Simulation summary

Within DFT-LDA, PbZrO$_3$ (P4mm) is found to have a reciprocal of the direction-averaged inverse hole effective mass of 0.526 m₀. MnPdPtNi (Pmmm) was studied in DFT-LDA (remark: doubtful: it includes the strain energy of another functional's geometry), where its ΔH$_f$ equals -0.07 eV/atom. monoclinic NaOH (under biaxial strain of -1% in the (001) plane) was studied in GGA-PBEsol, where its unit-cell parameter a equals 3.373 Å, its lattice constant b equals 3.336 Å, its unit-cell edge length c equals 5.684 Å, its volumetric mass density equals 2.170 g/cm^3, its mean NN distance equals 1.422 Å and its minimum first-shell coordination distance d$_{min}$ of H equals 0.977 Å. When unstrained NaOH (Cmcm) is measured, the density is 2.03 g/cm³. Ga$_4$TeSe$_2$S (P3m1) was studied in SevenNet-l3i5+D3(BJ) (machine-learned potential), where its ΔH$_f$ equals -0.50 eV/atom. Within DFT-LDA, wurtzite InAs (under biaxial strain of +0.5% in the (11-20) plane) is found to have a mean atomic volume of 27.8 Å³/atom. As measured, unstrained InAs (F-43m) has a volume of 27.79 Å³/atom (diffraction). Ga$_2$Al$_3$As$_4$P (R3m) was studied in SevenNet-0 (machine-learned potential), where its mean atomic volume equals 23.0 Å³/atom. Sc$_5$Al$_2$As$_7$ (C2/m) was studied in GGA-PBE, where its DOS within ~0.4 eV of E$_F$ equals 0.198 states/eV per atom. Within GFN1-xTB (tight binding), hcp Ru (P6$_3$/mmc) (under biaxial strain of -1.2% in the (11-20) plane) is found to have an E$_{strain}$ of 6.421 meV per atom and an average of the two in-plane principal stresses (tension taken as positive) of -6.307 GPa. Within HSE06@PBE, InGa$_2$N$_3$ (P3m1) (uniaxial strain ∥ [1-100]: +1.2%) is found to have a calculated minimum vertical band gap of 1.484 eV. Cs$_2$Te (Fm-3m) was studied in PET-OMat-S (machine-learned potential), where its mean atomic volume equals 61.0 Å³/atom. IrRuSi$_2$ (Pmn2$_1$) was studied in r²SCAN, where its DOS within ~0.2 eV of E$_F$ equals 0.265 states/eV per atom. V$_2$PAsS$_6$ (Cm) was studied in PBE+D3(BJ), where its net magnetic moment μ equals 0.40 μB per atom. GeSi$_3$O$_8$ (Cmmm) (under biaxial strain of +1.6% in the (001) plane) was studied in GGA-PBEsol, where its average electron effective mass equals 0.41 m₀. 3C-SiC (F-43m) (uniaxial ε_[001] = +2.4%, ε$_⊥$ = 0) was studied in DFT-LDA, where its E$_{strain}$ equals 6.994 meV per atom and its applied uniaxial stress (σ > 0 for tension) equals 9.544 GPa. Within PBE+D3, Sn2SSe3 (P-3m1) is found to have a calculated minimum vertical band gap of 0.894 eV. Within DFT-LDA, moschelite (HgI) (at 2 GPa) is found to have an average electron effective mass of 0.16 m₀. orthorhombic perovskite BaTiO$_3$ (under biaxial strain of -2.4% in the (100) plane) was studied in revPBE, where its calculated minimum vertical band gap equals 2.675 eV. In the lab, unstrained BaTiO3 (P4mm) shows a smallest direct gap of 3.05 eV (298 K, optical absorption). tausonite (SrTiO$_3$) was studied in GW (G0W0@PBE), where its calculated band-gap energy equals 3.37 eV. When it is measured, the band gap is 3.2 eV (bulk). Within rev-vdW-DF2, 2H-WS2 (P63/mmc) is found to have a mean atomic volume of 18.0 Å³/atom. As measured, it has a volume of 17.68 Å³/atom (diffraction). Within SevenNet-l3i5 (machine-learned potential), TlInSSe (R3m) is found to have a bulk modulus B of 43 GPa. Within DFT-LDA, NaRb3H4 (Pmmm) is found to have an elastic Debye temperature θ$_D$ of 213.6 K. WC-type HfS was studied in revPBE, where its ΔH$_f$ equals -1.40 eV/atom. Sc$_2$AlGaN$_4$ (P-1) (P-1 atomic arrangement with 80% mixed pairs) was studied in r2SCAN+rVV10 (remark: doubtful: it includes the strain energy of another functional's geometry), where its ΔE relative to the Cm configuration equals 3.036 meV per atom. Bi2FeAlO6 (R3) (+3% biaxial strain in the (0001) plane) was studied in r²SCAN (remark: not the ground state), where its unit-cell parameter a equals 5.647 Å, its unit-cell edge length c equals 13.48 Å, its volumetric mass density equals 7.987 g/cm^3, its mean NN distance equals 2.002 Å, its minimum first-shell coordination distance d$_{min}$ of Al equals 1.902 Å and its longest Al bond length in the first coordination shell equals 2.020 Å. A sheet of CdBr2 was studied in HSE, where its ionization potential (IP) equals 7.93 eV. Within GGA-PBE, Ti$_2$Si$_3$C$_5$ (P3m1) (uniaxial ε_[0001] = +1%, ε$_⊥$ = 0) (remark: doubtful) is found to have an average electron effective mass of 0.96 m₀. Within GGA-PBE, InGa$_4$P$_3$As$_2$ (R3m) is found to have a reciprocal of the direction-averaged inverse hole effective mass of 0.165 m₀. Within GGA-PBEsol, full-Heusler VMn$_2$Al (remark: doubtful) is found to have a mean atomic volume of 11.8 Å³/atom. Within r²SCAN, GeSn$_3$O$_8$ (C2/m) is found to have a reciprocal of the direction-averaged inverse hole effective mass of 1.452 m₀, a G$_{VRH}$ of 107.1 GPa, an aggregate Young's modulus Y (VRH) of 275.5 GPa, a ν$_{VRH}$ of 0.286 and an aggregate compressional wave velocity V$_P$ of 7.256 km/s. Within GGA-PBEsol, Ti$_2$V$_2$Si$_3$Ge (Pmm2) (uniaxial strain ∥ [001]: +1.5%) is found to have a DOS within ~0.2 eV of E$_F$ of 0.660 states/eV per atom, an E$_{strain}$ of 1.613 meV per atom and an applied uniaxial stress (σ > 0 for tension) of 2.336 GPa. TiNbO$_4$ (Cmmm) was studied in PET-OMat-S (machine-learned potential), where its lowest Γ-point phonon frequency excluding acoustic modes (imaginary reported as negative) equals 73.84 cm-1. ZrTa$_2$ (I4/mmm) (uniaxial strain ∥ [001]: -3%) was studied in EAM (force field), where its mean atomic volume equals 19.2 Å³/atom.